{"formula": "trigonal B3AlN2P2", "sg": "P3m1", "xc": "DFT-PBEsol", "remark": "without LO-TO splitting", "highest zone-center phonon [cm-1]": 978}
{"formula": "double perovskite Ca2TiSiO6", "case": "(001) plane strained biaxially by +4.5%", "xc": "r²SCANh", "theoretical band gap [eV]": 3.43}
{"formula": "rhombohedral Ga4Br7", "sg": "R-3m", "case": "(0001) plane strained biaxially by +1.5%", "xc": "DFT-r2SCAN", "theoretical smallest direct gap [eV]": 2.353}
{"formula": "BaLa2Cu2O6", "sg": "I4/mmm", "xc": "SevenNet-0 (machine-learned potential)", "remark": "without LO-TO splitting", "highest zone-center phonon [cm-1]": 521}
{"formula": "orthorhombic MnFe2", "sg": "Fmmm", "case": "(010) plane strained biaxially by +1.6%", "xc": "DFT-PBE", "density of states within about 0.2 eV of the Fermi level [states/eV per atom]": 1.170, "mean Fermi velocity [10⁵ m/s]": 2.993, "spin polarisation near the Fermi level [%]": 47.84, "largest spin moment on one atom [μB]": 2.198, "energy relative to the unstrained cell [meV/atom]": 6.275, "mean in-plane stress, positive in tension [GPa]": 5.424}
{"formula": "half-Heusler TiPtGe", "sg": "F-43m", "xc": "DFT-PBE", "density [g/cm³]": 9.763, "mean distance to the nearest neighbour [Å]": 2.593, "lattice constant a [Å]": 5.988, "mean distance from the Ti site to its 4 nearest neighbours [Å]": 2.593, "experiment": "a = 5.935 Å (powder, diffraction)"}
{"formula": "GeSb2Te4", "case": "atomically thin sheet", "xc": "revPBE", "remark": "doubtful", "electron affinity [eV]": 4.80}
{"formula": "cubic Al3InAs4", "sg": "P-43m", "case": "ε_[110] = +1%, uniaxial", "xc": "DFT-r2SCAN", "theoretical smallest direct gap [eV]": 1.813}
{"formula": "melilite-type Sr2MgSi2O7", "xc": "DFT-r2SCAN", "volume [Å³/atom]": 13.8, "experiment": "volume = 13.81 Å³/atom (293 K, diffraction)"}
{"formula": "cubic Sn4C3Ge", "sg": "P-43m", "xc": "PBE+D3(BJ)", "lowest optical phonon at the zone centre (negative if imaginary) [cm⁻¹]": 93.23}
{"formula": "tetragonal Fe2PtNi", "sg": "I4/mmm", "xc": "DFT-PBEsol", "density of states within about 0.2 eV of the Fermi level [states/eV per atom]": 0.617, "mean Fermi velocity [10⁵ m/s]": 4.316, "spin polarisation near the Fermi level [%]": -36.74, "largest spin moment on one atom [μB]": 2.698, "Drude plasma energy (mean over directions) [eV]": 5.898, "Drude plasma energy (in the basal plane) [eV]": 5.917}
{"formula": "monoclinic CrPd3Co2O6", "sg": "C2/m", "case": "(001) plane strained biaxially by +1.5%", "xc": "PET-OMat-S (machine-learned potential)", "energy relative to the unstrained cell [meV/atom]": 4.547, "mean in-plane stress, positive in tension [GPa]": 4.292}
{"formula": "trigonal PbSi5C6", "sg": "P3m1", "xc": "DFT-PBE", "density [g/cm³]": 4.967, "mean distance to the nearest neighbour [Å]": 1.911, "lattice constant a [Å]": 3.194, "lattice constant c [Å]": 15.88, "mean distance from the Pb site to its 4 nearest neighbours [Å]": 2.183}
{"formula": "orthorhombic WMoO6", "sg": "Pmc21", "xc": "vdW-DF-C09", "theoretical smallest direct gap [eV]": 2.221}
{"formula": "ZrSi3O8", "sg": "P2/m", "xc": "DFT-PBE", "mean distance from the Zr site to its 6 nearest neighbours [Å]": 2.066}
{"formula": "cubic Mn", "sg": "Im-3m", "xc": "DFT-PBE", "density of states within about 0.2 eV of the Fermi level [states/eV per atom]": 1.981, "mean Fermi velocity [10⁵ m/s]": 2.935, "spin polarisation near the Fermi level [%]": 36.50, "largest spin moment on one atom [μB]": 0.632, "experiment": "Mn (I-43m): ordered moment = 1.7 μB (for Mn)"}
{"formula": "TaVN2", "sg": "P4/mmm", "xc": "DFT-r2SCAN", "volume [Å³/atom]": 10.1}
{"formula": "Fe3Co2Pd", "sg": "Cmmm", "xc": "DFT-PBEsol", "remark": "doubtful: it includes the strain energy of another functional's geometry", "formation energy [eV/atom]": 0.08}
{"formula": "trigonal CdHg7S6Te2", "sg": "P3m1", "xc": "DFT-r2SCAN", "remark": "doubtful: it includes the strain energy of another functional's geometry", "formation energy [eV/atom]": -0.28}
{"formula": "NdSe", "sg": "Fm-3m", "case": "on the lattice of NdTe", "xc": "MACE-MPA-0 (machine-learned potential)", "longitudinal speed of sound in a polycrystal [km/s]": 2.921, "transverse speed of sound in a polycrystal [km/s]": 1.655, "elastic Debye temperature [K]": 172.3}
{"formula": "tetragonal Sr2ZrHfO6", "sg": "I4/m", "xc": "DFT-PBE", "energy relative to the P4/mmm structure [meV/atom]": -31.77}
{"formula": "tetragonal BaPd2CSe", "sg": "P4mm", "xc": "DFT-PBE", "density of states within about 0.2 eV of the Fermi level [states/eV per atom]": 0.364}
{"formula": "trigonal ScInAlN3", "sg": "P3m1", "xc": "DFT-PBEsol", "volume [Å³/atom]": 10.7}
{"formula": "monoclinic Fe3CoB4", "sg": "Pm", "case": "ε_[010] = -3.6%, uniaxial", "xc": "PW91", "density of states within about 0.2 eV of the Fermi level [states/eV per atom]": 0.632, "spin polarisation near the Fermi level [%]": -68.67, "largest spin moment on one atom [μB]": 1.318}